Computed values

Within GFN1-xTB (tight binding), Al4 As1 N1 P2 (No. 160) (under 6 GPa pressure) is found to have a mean atomic volume of 17.9 Å^3/atom.

CaPtGe (P63/mmc) was studied in PBEsol, where its mean atomic volume equals 20.4 Å^3/atom. In experiments on CaPtGe (Pnma), the volume is 19.59 Å³/atom (diffraction).